First-principles data

[hybrid DFT (HSE06)] SrZnO2 in P3121, (10-10) surface, 11.4 Å film: calculated energy gap = 3.41 eV [experiment: SrZnO2 (Pnma): band gap 3.95 eV (nanostructure, optical absorption edge)]